Computed values

* rocksalt tin selenide (No. 225): PET-OMAD-S (machine-learned potential) V/N 26.3 A^3/atom; vs measured: volume = 27.27 Å³/atom (diffraction)
* tantalum pentoxide (Ta2O5) (No. 25), (100) in-plane biaxial strain of +1%: PET-OMAD-S+D3(BJ) (machine-learned potential) strain energy 3.966 meV/atom, half-trace of the in-plane stress tensor (compression negative) 5.086 GPa
* BaHgOSe (No. 6): PBE+D3(BJ) theoretical VBM–CBM gap 0.00 eV
* KBaI2Br (No. 123): SCAN V/N 56.1 A^3/atom
* Mn3PdN (No. 221), at the lattice parameters of Mn3NiN: LDA mean nearest-neighbour (NN) spacing 1.964 angstrom, average nearest-neighbor distance at the 12-coordinate Pd site 2.564 angstrom
* PdAg2Cu3Sn2 (No. 6): r2SCAN V/N 16.1 A^3/atom
* HfSSe (No. 156), applied [1-100]–[0001] shear of +6.75%: SevenNet-l3i5+D3(BJ) (machine-learned potential) (remark: without LO-TO splitting) ω_max(Γ) 317 cm^-1
* wurtzite copper(I) chloride, (0001) in-plane biaxial strain of +1%: PBE theoretical minimum direct band gap 0.520 eV; vs measured: unstrained CuCl (F-43m): band gap = 3.39 eV (2 K)